DFT results

[hybrid DFT (HSE06)] α-quartz GeO₂: calculated minimum vertical gap between the valence and conduction bands = 5.53 eV, calculated band-gap energy (incl. SOC) = 5.46 eV [experiment: band gap = 6.6 eV (hexagonal, quartz type)]
[hybrid DFT (HSE06)] Bi₁₂MnO₂₀ (No. 23): calculated minimum vertical gap between the valence and conduction bands = 2.49 eV
[hybrid DFT (HSE06)] CdSSeZn (No. 29): calculated minimum vertical gap between the valence and conduction bands = 2.24 eV, calculated band-gap energy (incl. SOC) = 2.16 eV [experiment: Cd0.5Zn0.5S0.5Se0.5 (wurtzite, P63mc): band gap = 2.45 eV (film, 300 K, optical transmission), band gap = 2.43 eV (film, 300 K, optical transmission)]
[hybrid DFT (HSE06)] TlErTe2 (R-3m) (remark: 4f levels left out): calculated minimum vertical gap between the valence and conduction bands = 2.01 eV, calculated band-gap energy (incl. SOC) = 0.83 eV
[DFT (r2SCAN)] Ir₂O₇Pb₂ (No. 227): calculated minimum vertical gap between the valence and conduction bands = 0.51 eV
[hybrid DFT (HSE06)] Ba₄CuNiO₁₂Ti₂ (No. 8): calculated minimum vertical gap between the valence and conduction bands = 1.95 eV
[hybrid DFT (HSE06)] RbZn3GaS5 (P2221): calculated minimum vertical gap between the valence and conduction bands = 2.99 eV
[hybrid DFT (HSE06)] CsRb(SH)(SeH) (P2/c): calculated minimum vertical gap between the valence and conduction bands = 4.18 eV, calculated band-gap energy (incl. SOC) = 4.13 eV
[DFT (r2SCAN)] K₂SSe₃ZnZr (No. 6): calculated minimum vertical gap between the valence and conduction bands = 0.90 eV
[hybrid DFT (HSE06)] Bi₂Sr₅Te₂ (No. 14): calculated minimum vertical gap between the valence and conduction bands = 1.46 eV, calculated band-gap energy (incl. SOC) = 1.10 eV
[hybrid DFT (HSE06)] Ir₂S₃Te (No. 62): calculated minimum vertical gap between the valence and conduction bands = 1.42 eV
[hybrid DFT (HSE06)] Ba2GaTaO6 (P63mc): calculated minimum vertical gap between the valence and conduction bands = 5.38 eV, calculated band-gap energy (incl. SOC) = 5.33 eV
[hybrid DFT (HSE06)] NaSr4GaAs2Te3 (C2/c): calculated minimum vertical gap between the valence and conduction bands = 1.89 eV, calculated band-gap energy (incl. SOC) = 1.74 eV
[hybrid DFT (HSE06)] AsGa₃S₃ (No. 160): calculated minimum vertical gap between the valence and conduction bands = 1.99 eV, calculated band-gap energy (incl. SOC) = 1.97 eV
[hybrid DFT (HSE06)] monoclinic O₄WZn: calculated minimum vertical gap between the valence and conduction bands = 4.43 eV, calculated band-gap energy (incl. SOC) = 4.40 eV
[hybrid DFT (HSE06)] AlCuP₄Sn₂ (No. 82): calculated minimum vertical gap between the valence and conduction bands = 1.47 eV, calculated band-gap energy (incl. SOC) = 1.45 eV
[hybrid DFT (HSE06)] orthorhombic Mo₂O₈Zr: calculated minimum vertical gap between the valence and conduction bands = 4.78 eV
[hybrid DFT (HSE06)] CuHgSiPS2 (P21): calculated minimum vertical gap between the valence and conduction bands = 1.88 eV, calculated band-gap energy (incl. SOC) = 1.87 eV, density ρ = 5.32 g cm⁻³, E_hull (compound itself excluded from the hull) = 50 meV/atom
[hybrid DFT (HSE06)] MgSi2B12 (Pbam): calculated minimum vertical gap between the valence and conduction bands = 2.60 eV
[hybrid DFT (HSE06)] Ga₂O₉Y₄ (No. 12): calculated minimum vertical gap between the valence and conduction bands = 4.81 eV, density ρ = 5.73 g cm⁻³, E_hull (compound itself excluded from the hull) = 93 meV/atom
[hybrid DFT (HSE06)] AsBe₂Ge₂P₃ (No. 5): calculated minimum vertical gap between the valence and conduction bands = 1.80 eV, calculated band-gap energy (incl. SOC) = 1.41 eV, density ρ = 3.83 g cm⁻³, E_hull (compound itself excluded from the hull) = 4 meV/atom
[hybrid DFT (HSE06)] Ga₃N₄Sc (No. 63): calculated minimum vertical gap between the valence and conduction bands = 3.63 eV, density ρ = 5.11 g cm⁻³, E_hull (compound itself excluded from the hull) = 150 meV/atom
[hybrid DFT (HSE06)] La5Nd3O12 (I212121) (remark: 4f levels left out): calculated minimum vertical gap between the valence and conduction bands = 5.00 eV
[r2SCAN+U] CuO₄Re (No. 227): calculated minimum vertical gap between the valence and conduction bands = 2.62 eV
[hybrid DFT (HSE06)] OTeTh (No. 129): calculated minimum vertical gap between the valence and conduction bands = 1.42 eV, calculated band-gap energy (incl. SOC) = 1.05 eV, density ρ = 8.50 g cm⁻³, E_hull (compound itself excluded from the hull) = -81 meV/atom [experiment: optical gap = 1.45 eV (at an unstated temperature, by optical absorption, on a single crystal), density = 9.72 g/cm³ (PbFCl type, X-ray density, X-ray diffraction)]
[hybrid DFT (HSE06)] Ag₂Bi₂Ca₂Ge₂H₂O₂S₇ (No. 11): calculated minimum vertical gap between the valence and conduction bands = 1.49 eV
[hybrid DFT (HSE06)] rhombohedral NaNbO₃ (No. 161): calculated minimum vertical gap between the valence and conduction bands = 4.30 eV, calculated band-gap energy (incl. SOC) = 4.27 eV [experiment: NaNbO3 (Pbcm): smallest direct gap = 4.45 eV (295 K, spectroscopic ellipsometry); NaNbO3 (perovskite, Pbcm): band gap = 3.3 eV]
[hybrid DFT (HSE06)] Au₂BeFHO₄ (No. 63): calculated minimum vertical gap between the valence and conduction bands = 3.14 eV, calculated band-gap energy (incl. SOC) = 3.18 eV
[hybrid DFT (HSE06)] orthorhombic GeN₂Zn (No. 33): calculated minimum vertical gap between the valence and conduction bands = 3.21 eV [experiment: band gap = 3.3 eV (orthorhombic)]
[hybrid DFT (HSE06)] Ga₄Ge₃N₁₀Zn₃ (No. 4): calculated minimum vertical gap between the valence and conduction bands = 3.04 eV, calculated band-gap energy (incl. SOC) = 3.04 eV, density ρ = 6.09 g cm⁻³, E_hull (compound itself excluded from the hull) = 11 meV/atom
[r2SCAN+rVV10] Al₃CuN₅P (No. 4): calculated minimum vertical gap between the valence and conduction bands = 2.86 eV
[hybrid DFT (HSE06)] FeK₄LiO₈Si₂ (No. 29): calculated minimum vertical gap between the valence and conduction bands = 3.90 eV